compound; symmetry; case; theory; unit-cell edge length a [Å]; lattice parameter c [Å]; density [g/cm^3]; average nearest-neighbor distance [Å]; minimum first-shell coordination distance d_min of U [Å]; longest U bond length in the first coordination shell [Å]; experiment
Li6UO6; R-3m; +1% uniaxial strain along [1-100]; DFT (r2SCAN); 8.421; 7.342; 4.181; 1.952; 2.092; 2.098; unstrained Li6UO6 (R-3m): a = 8.338, c = 7.352 Å (diffraction)